With r2SCAN+rVV10, we obtain for μ-Nb6Fe7 (R-3m) a total magnetic moment per atom of 1.10 μB per atom.
Calculations on GdMnSi (P4/nmm) with TM yield a total magnetic moment per atom of 3.11 μB per atom. As measured, it has a saturation moment per atom of 1.667 μB (magnetisation).
With LAK, we obtain for TiCoNi2 (P4/mmm) (+2% (001) biaxial strain) (remark: doubtful) a total magnetic moment per atom of 0.21 μB per atom.
With DFT-PBEsol, we obtain for MnAg2 (C2/m) a total magnetic moment per atom of 0.00 μB per atom.
Calculations on PtCo3B2 (Fmm2) with DFT-r2SCAN yield a total magnetic moment per atom of 0.71 μB per atom.
Calculations on CsRb2MnO4 (I-42m) (under 0.5 GPa) with DFT-PBEsol yield a total magnetic moment per atom of 0.25 μB per atom.
With vdW-DF2, we obtain for PuPt2Si2 (P4/nmm) ((001) biaxial strain, ε_∥ = +1.5%, ε_⊥ = 0) (remark: not the ground state) a total magnetic moment per atom of 1.06 μB per atom.
With DFT-r2SCAN, we obtain for MnFeCo3Ni3 (Cmmm) a total magnetic moment per atom of 1.70 μB per atom.
With DFT-PBEsol, we obtain for MnCr2SiSe6 (R3) (-2% (0001) biaxial strain) a total magnetic moment per atom of 0.92 μB per atom.
Calculations on Mn2Fe3Pt2Ni3 (P4/mmm) with N12 (remark: not the ground state) yield a total magnetic moment per atom of 1.72 μB per atom.
Calculations on FeCoSe (P-3m1) with LDA (VWN) yield a total magnetic moment per atom of 1.23 μB per atom.
With DFT-r2SCAN, we obtain for LaCoNb2O7Br (P4/mmm) (+0.75% biaxial strain in the (001) plane) a total magnetic moment per atom of 0.25 μB per atom.